Compound, Method, Average volume per atom [Å^3/atom], measured
WC-type CV, WC, 9.1, CV (Fm-3m): volume 9.14 Å³/atom (diffraction)